Calculated properties

When AlWTi (I4mm) is calculated with SevenNet-l3i5 (machine-learned potential) (remark: doubtful: it relaxed to a cell whose proportions differ from the given one's by over 8%), the elastic constant C44 is 80.24 GPa and the Poisson's ratio (Hill) is 0.347.

We ran PET-OMat-S (machine-learned potential) on Li2NaRbTe2 (P4mm) and found that its elastic constant C44 is 5.55 GPa, its Poisson's ratio (Hill) is 0.150, its longitudinal sound velocity v_l (polycrystalline) is 2.521 km/s, its isotropic aggregate V_S is 1.618 km/s and its Debye temperature derived from elastic moduli is 168.2 K.

We ran MACE-MPA-0 (machine-learned potential) on CoAlF6 (R-3) and found that its elastic constant C44 is 57.04 GPa, its Poisson's ratio (Hill) is 0.120, its longitudinal sound velocity v_l (polycrystalline) is 5.763 km/s, its isotropic aggregate V_S is 3.787 km/s and its Debye temperature derived from elastic moduli is 525.3 K.

When Ag2HgGeSe4 (I-4) is calculated with MACE-MPA-0 (machine-learned potential), the elastic constant C44 is 15.64 GPa, the Poisson's ratio (Hill) is 0.376, the longitudinal sound velocity v_l (polycrystalline) is 3.050 km/s, the isotropic aggregate V_S is 1.359 km/s and the Debye temperature derived from elastic moduli is 150.9 K.

We ran PET-OMAD-S (machine-learned potential) on stannite CZGeSe and found that its elastic constant C44 is 37.99 GPa, its Poisson's ratio (Hill) is 0.326, its longitudinal sound velocity v_l (polycrystalline) is 4.254 km/s, its isotropic aggregate V_S is 2.163 km/s and its Debye temperature derived from elastic moduli is 260.1 K. In the lab, it shows a Debye temperature of 260 K (polycrystal, from elastic constants, from ultrasonic pulse-echo speeds of sound).

When Pb2CdMgAs4 (I-4) is calculated with SevenNet-l3i5 (machine-learned potential), the elastic constant C44 is 15.25 GPa, the Poisson's ratio (Hill) is 0.381, the longitudinal sound velocity v_l (polycrystalline) is 3.383 km/s, the isotropic aggregate V_S is 1.484 km/s and the Debye temperature derived from elastic moduli is 159.7 K.

We ran PET-MAD-S 1.6+D3(BJ) (machine-learned potential) on Ga6PAs5 (P3m1) and found that its elastic constant C44 is 34.82 GPa, its Poisson's ratio (Hill) is 0.243, its theoretical Vickers hardness (H_v, empirical model) is 6.432 GPa, its longitudinal sound velocity v_l (polycrystalline) is 4.922 km/s, its isotropic aggregate V_S is 2.869 km/s and its Debye temperature derived from elastic moduli is 338.0 K.

We ran PET-OMat-S (machine-learned potential) on ordered Al0.5In0.375Ga0.125 (P4/mmm) (remark: doubtful: it relaxed to a cell whose proportions differ from the given one's by over 8%) and found that its elastic constant C44 is 5.69 GPa, its Poisson's ratio (Hill) is 0.442, its longitudinal sound velocity v_l (polycrystalline) is 3.390 km/s, its isotropic aggregate V_S is 1.093 km/s and its Debye temperature derived from elastic moduli is 134.4 K.

We ran PET-OMat-S (machine-learned potential) on Be2ZnSe2Te (I-4m2) and found that its elastic constant C44 is 47.15 GPa, its Poisson's ratio (Hill) is 0.240, its longitudinal sound velocity v_l (polycrystalline) is 4.770 km/s, its isotropic aggregate V_S is 2.788 km/s and its Debye temperature derived from elastic moduli is 332.8 K.

We ran PET-OMat-S (machine-learned potential) on TiBa2S2Te2 (I4/mmm) and found that its elastic constant C44 is 8.88 GPa, its Poisson's ratio (Hill) is 0.305, its longitudinal sound velocity v_l (polycrystalline) is 3.602 km/s, its isotropic aggregate V_S is 1.908 km/s and its Debye temperature derived from elastic moduli is 204.2 K.

When SnCd4S5 (I4/mmm) is calculated with PET-OMAD-S (machine-learned potential), the elastic constant C44 is 25.78 GPa, the Poisson's ratio (Hill) is 0.309, the longitudinal sound velocity v_l (polycrystalline) is 4.394 km/s, the isotropic aggregate V_S is 2.312 km/s and the Debye temperature derived from elastic moduli is 281.6 K.

When Mo4Si2CN (P-3m1) is calculated with PET-OMat-S (machine-learned potential), the elastic constant C44 is 117.7 GPa, the Poisson's ratio (Hill) is 0.355, the longitudinal sound velocity v_l (polycrystalline) is 6.409 km/s, the isotropic aggregate V_S is 3.042 km/s and the Debye temperature derived from elastic moduli is 438.1 K.